r2SCAN+U gives MgNiF5 in C2/c (remark: without LO-TO splitting) a highest optical phonon frequency at Γ of 668 1/cm.
DFT-r2SCAN gives BaSr2ZnO4 in Cmcm (remark: has imaginary modes; without LO-TO splitting) a highest optical phonon frequency at Γ of 584 1/cm.
r2SCAN+U predicts that monoclinic Mn2V3O8 in No. 12 (remark: without LO-TO splitting) has a highest optical phonon frequency at Γ of 690 1/cm.
r2SCAN+U gives YBi3Cr4O12 in Pm (remark: without LO-TO splitting) a highest optical phonon frequency at Γ of 678 1/cm.
DFT-r2SCAN predicts that SrIrTeO6 in P312 (remark: without LO-TO splitting) has a highest optical phonon frequency at Γ of 676 1/cm.
DFT-r2SCAN predicts that monoclinic Ba(O2)2 in No. 14 (remark: without LO-TO splitting) has a highest optical phonon frequency at Γ of 1234 1/cm.
r2SCAN+U predicts that triclinic MgCrO3 in No. 2 (remark: without LO-TO splitting) has a highest optical phonon frequency at Γ of 702 1/cm.
r2SCAN+U gives C-type FeP3O9 (remark: without LO-TO splitting) a highest optical phonon frequency at Γ of 1328 1/cm.
DFT-r2SCAN gives suolunite (Ca2Si2O5(OH)2·H2O) in No. 43 (remark: without LO-TO splitting) a highest optical phonon frequency at Γ of 3261 1/cm.
DFT-r2SCAN predicts that Ag2CrO4 in Pnma (remark: without LO-TO splitting) has a highest optical phonon frequency at Γ of 888 1/cm.
r2SCAN+rVV10 predicts that Ba3As2S8 in P-3m1 (remark: has imaginary modes; without LO-TO splitting) has a highest optical phonon frequency at Γ of 459 1/cm.
r2SCAN+U gives NaUO3 in Pnma (remark: without LO-TO splitting) a highest optical phonon frequency at Γ of 785 1/cm.
DFT-r2SCAN gives cubic Zr6Co7Al16 in No. 225 (remark: without LO-TO splitting) a highest optical phonon frequency at Γ of 400 1/cm.
DFT-r2SCAN predicts that Ba2Cu(PO4)2 in C2/m (remark: without LO-TO splitting) has a highest optical phonon frequency at Γ of 1112 1/cm.
r2SCAN+rVV10 predicts that orthorhombic BiIn2S4 in No. 74 (remark: has imaginary modes; without LO-TO splitting) has a highest optical phonon frequency at Γ of 292 1/cm.
DFT-r2SCAN predicts that tetragonal ZnAs2O4 in No. 135 (remark: without LO-TO splitting) has a highest optical phonon frequency at Γ of 815 1/cm. In experiments on ZnAs2O4 (monoclinic leiteite, P21/c), the highest zone-centre phonon is 807 cm⁻¹ (single crystal, polarised Raman microscopy).